First-principles data

compound; space group; case; functional; remark; volume [Å³/atom]; experimental value
awaruite (FeNi₃); -; (001) plane strained biaxially by -3%; MEAM (force field); -; 10.9; unstrained FeNi3 (Pm-3m): volume = 11.14 Å³/atom (diffraction)
Ga3AlAs4; Amm2; -1.5% uniaxial strain along [001]; PET-OMat-S+D3(BJ) (machine-learned potential); -; 22.8; -
WMo3S4Se4; Cm; -; PBE+D3(BJ); -; 18.6; -
Ti2Ni; Fd-3m; -2.4% uniaxial strain along [001]; PET-MAD-S 1.6 (machine-learned potential); -; 14.7; unstrained Ti2Ni (Fd-3m): volume = 15.11 Å³/atom (diffraction)
tetragonal Pt₂Co₃Mn₃; P4mm; (001) plane strained biaxially by -1%; MACE-MPA-0 (machine-learned potential); not the ground state; 13.0; -
Cr3Ge; Pm-3n; -1% uniaxial strain along [110]; DFT-PBE; -; 11.9; -
cubic Ga₂NiRh₆Mn₆; Fd3̄m; -; DFT-PBE; -; 14.4; -
hexagonal AlTa₈TiC₆; P6̄m2; (0001) plane strained biaxially by -1.2%; MACE-MPA-0 (machine-learned potential); -; 12.7; -
Sn2BiTaO6; I4/m; -; CHGNet 0.3.0 (machine-learned potential); -; 15.2; -
cubic RbBr; Pm3̄m; -; DFT (LDA); -; 31.2; RbBr (Fm-3m): volume = 40.65 Å³/atom (diffraction)
hexagonal Na₂Ba₂CS; P6̄m2; -; DFT-PBEsol; -; 24.6; -
trigonal AlGaN₂; P3m1; -; optB88-vdW; -; 11.2; -